r²SCAN run on Ba1 Cl2 I2 Sr1 in R3m finished: average volume per atom = 38.7 Å3/atom
r²SCAN run on KHO in P21 finished: average volume per atom = 13.6 Å3/atom [measured: KHO (P21/c): volume = 14.04 Å³/atom (diffraction)]
TM run on Hf1 Li1 Rh1 Si1 in F4̄3m finished: average volume per atom = 14.1 Å3/atom
r²SCAN run on Al4 Rh3 Ru1 in Pmmm finished: average volume per atom = 13.2 Å3/atom
r2SCAN+rVV10 run on Pb5 S4 Se2 Sn1 in P3̄m1, -1.2% biaxial strain in the (11-20) plane finished: average volume per atom = 26.4 Å3/atom
PET-OMAD-S (machine-learned potential) run on Ga1 Hg1 S2 in I4/mcm finished: average volume per atom = 21.4 Å3/atom
PET-OMat-S+D3(BJ) (machine-learned potential) run on lanthanum orthoantimonate in C2/c (remark: doubtful) finished: average volume per atom = 14.3 Å3/atom
MACE-MPA-0 (machine-learned potential) run on Sc2 Se1 in P6₃mc finished: average volume per atom = 22.8 Å3/atom
PBEsol run on Hf2Zr2O in P-3m1 finished: average volume per atom = 18.2 Å3/atom
SevenNet-l3i5 (machine-learned potential) run on In7 N1 P6 in R3m finished: average volume per atom = 24.7 Å3/atom
PBEsol run on Pb2 S1 Sn1 Te2 in P3m1, +1.6% biaxial strain in the (0001) plane finished: average volume per atom = 30.3 Å3/atom
r²SCAN run on Hf1 Pd3 in Pm3̄m finished: average volume per atom = 15.8 Å3/atom [measured: Hf1 Pd3 (P63/mmc): volume = 15.57 Å³/atom (diffraction)]
r2SCAN+rVV10 run on WTiMo2Te8 in Pmm2, at 0.5 GPa finished: average volume per atom = 25.6 Å3/atom
PET-OMat-S (machine-learned potential) run on polar orthorhombic zirconia, +1% biaxial strain in the (010) plane finished: average volume per atom = 11.8 Å3/atom [measured: unstrained ZrO2 (Pca21): volume = 11.28 Å³/atom (diffraction)]
r2SCANh+SOC run on Be1 Cd4 Te5 in R3m finished: average volume per atom = 32.5 Å3/atom
SevenNet-l3i5 (machine-learned potential) run on LaSeCl in Pnma finished: average volume per atom = 25.6 Å3/atom
PET-OMat-S (machine-learned potential) run on Rh2 Sc3 Ti1 in P4mm finished: average volume per atom = 18.7 Å3/atom
PBEsol run on Ga2 In1 La1 Zn1 in Imm2 finished: average volume per atom = 20.9 Å3/atom
OFR2 run on Hf2 Mo3 Nb1 in R3̄m finished: average volume per atom = 18.0 Å3/atom
PBEsol run on B1 indium phosphide, +0.5% biaxial strain in the (110) plane finished: average volume per atom = 20.4 Å3/atom [measured: unstrained InP (F-43m): volume = 25.41 Å³/atom (diffraction)]
r²SCAN run on α-MoO3 in Pnma finished: average volume per atom = 12.8 Å3/atom [measured: volume = 12.68 Å³/atom (diffraction)]
r²SCAN run on Ge1 La1 Se1 Y1 in R3m finished: average volume per atom = 27.6 Å3/atom
r2SCAN+D3(BJ) run on Ba2 Nb2 O7 in C2/m, +3% uniaxial strain along [010] finished: average volume per atom = 20.3 Å3/atom
r²SCAN run on Al5AsSb4 in Imm2, at 1 GPa finished: average volume per atom = 27.6 Å3/atom